Computed values

In4Se3S (P3m1), +1.5% biaxial strain in the (0001) plane | PBE+D3(BJ) | volume 29 Å^3/atom
Al2 Ge1 O6 Zn1 (P-6m2, hexagonal), at 3 GPa | r²SCAN+D3(BJ) | N(E) within ~0.2 eV of EF 0.073 states/eV per atom
MgGeN2 (R-3m), +0.8% uniaxial strain along [0001] | HSEsol | calculated direct band gap 3.823 eV [lab value: MgGeN2 (Pna21): band gap 4.28 eV (film, optical transmittance)]
Ge1 Nb2 Ni2 Si3 (Pm, monoclinic) | SevenNet-l3i5 (machine-learned potential) (remark: doubtful: it relaxed to a cell whose proportions differ from the given one's by over 8%) | modulus of rigidity (Hill average) 50.69 GPa | modulus of elasticity (Hill average) 135.7 GPa
Co2 Pd1 (P-3m1, trigonal), (0001) biaxial strain, ε = +0.75% | DFT (LDA) | volume 12 Å^3/atom
Cl4 Cu1 Ga1 (P2/m, monoclinic) | optB88-vdW (remark: doubtful) | orientationally averaged effective hole mass (harmonic average) 5.046 m_0
Nb1 O8 Sc2 Ta1 (Immm, orthorhombic) | MACE-MPA-0 (machine-learned potential) | compression modulus 180 GPa
Ge2 Pd1 Pt3 Si2 (Pm, monoclinic), (001) biaxial strain, ε = -2.4% | DFT-PBE | calculated Eg 0.0 eV
Cd4 S1 Se2 Te1 (Pm, monoclinic), uniaxial strain ∥ [010]: -0.75% | DFT-PBE | lattice parameter along the a axis 7.215 angstrom | lattice constant b 4.381 angstrom | cell length c 7.665 angstrom | mass per unit volume 5.259 g/cm³ | mean nearest-neighbour distance 2.648 angstrom | shortest bond length from Te to its first coordination sphere 2.800 angstrom
LiAgTa2O6 (R32) | HSE06@PBE | calculated direct band gap 3.946 eV
NaNiSe2 (C2/c), -1% biaxial strain in the (001) plane | DFT-PBE | N(E) within ~0.2 eV of EF 0.736 states/eV per atom | E_strained − E_unstrained 0.732 meV atom⁻¹ | avg. in-plane stress (+ = tension) -0.570 GPa
In5P3As2 (I-4m2) | GFN1-xTB (tight binding) | volume 27 Å^3/atom
TiSO5 (Pnma), -2% uniaxial strain along [010] | DFT-PBEsol | distance from O to its farthest first-shell neighbor 1.782 angstrom | mean transverse normal strain 0.532 %
Cd3 Se2 Sn1 Te2 (Pm, monoclinic) | DFT (LDA) (remark: doubtful) | volume 25 Å^3/atom
Ga1 In1 O4 Zn1 (R3m, rhombohedral), [0001] axis strained by -4.5%, remaining dimensions unchanged | DFT (LDA) (remark: doubtful) | E_strained − E_unstrained 21.52 meV atom⁻¹
Se4 Ti1 Zr1 (P2/c, monoclinic) | DFT-HSE06 (remark: doubtful: the step to a band edge, which was taken from another method's bands, may not hold here) | calculated Eg 0.0 eV